Calculated properties

| Crystal | Symmetry | Case | Theory | Remark | Result | lab value |
|---|---|---|---|---|---|---|
| KHg2Cl5 | Immm | - | GGA-PBEsol | - | lowest optical-branch frequency at the BZ center (negative for an imaginary mode) -70.32 cm-1 | - |
| NiAs-type VS | P63/mmc | at 7.5 GPa | SevenNet-l3i5 (machine-learned potential) | - | cell volume per atom 12.8 A^3/atom | VS (P63/mmc) at ambient pressure: volume = 14.21 Å³/atom (diffraction) |
| rhombohedral LaCuO3 | R-3c | - | GGA-PBEsol | - | density of states within about 0.2 eV of the Fermi energy 0.277 states/eV per atom | - |
| tetragonal RuNi4Al5 | P4/mmm | ε_[001] = -0.75%, uniaxial | SevenNet-l3i5 (machine-learned potential) | - | cell volume per atom 12.4 A^3/atom | - |
| orthorhombic GaIn5As3Sb3 | Pmm2 | ε_[100] = +3.6%, uniaxial | r²SCAN | - | maximum first-shell Sb–neighbour separation r_max 2.838 Å; ⟨ε_⊥⟩ -1.022 % | - |
| orthorhombic Mo2Co5Ir | Amm2 | - | GGA-PBEsol | - | net magnetic moment μ 0.18 μB per atom | - |
| tetragonal PrSCl | P4/nmm | under +1.2% shear between [110] and [001] | PBEsol+SOC | - | highest spin magnetic moment among all atomic sites 1.881 Bohr magnetons; maximum absolute m_orb over all atomic sites 1.523 Bohr magnetons | - |
| trigonal InAlP2 | P3m1 | - | evGW0@r²SCAN | - | theoretical band gap 2.38 eV | Al0.5In0.5P (alloy, F-43m): smallest direct gap = 2.69 eV (film, 5 K) |
| orthorhombic Os2Fe4GaSn | Amm2 | (010) in-plane biaxial strain of -2.4% | GGA-PBEsol | - | maximum first-shell Os–neighbour separation r_max 2.783 Å; relative change in the (010) interplanar spacing 2.678 % | - |
| tetragonal Ir8Ge | I4/mmm | - | r²SCAN | - | cell volume per atom 14.4 A^3/atom | - |
| tetragonal Ta4CrMn3 | P4/mmm | - | vdW-DF-C09 | - | net magnetic moment μ 0.00 μB per atom | - |
| rhombohedral WC2 | R-3m | - | r²SCAN | - | cell volume per atom 8.5 A^3/atom | - |
| Mn2Co4SiGe | P4/mmm | +1% biaxial strain in the (001) plane | GGA-PBEsol | - | theoretical band gap 0.00 eV | - |
| tetragonal Mn2SnSe4 | I-42m | in the Mn2GeSe4 lattice | r²SCAN | doubtful: it relaxed to a cell whose proportions differ from the given one's by over 8% | transverse elastic wave velocity in the polycrystal 1.578 km/s; Debye temperature from elastic constants 177.2 K | - |
| orthorhombic Mg2Zn3O5 | Imm2 | - | GGA-PBEsol | - | theoretical lowest direct bandgap 1.528 eV | Zn0.6Mg0.4O (alloy, wurtzite, P63mc): optical gap = 4.35 eV (film, 298 K, direct-gap plot, excitonic edge, barrier layer, optical transmittance) |
| tetragonal FeAgO4 | I-4 | - | r²SCAN | - | lattice constant a 6.085 Å; c lattice constant 4.542 Å; density 4.497 g/cm3; mean distance to the closest neighbouring atom 1.717 Å | - |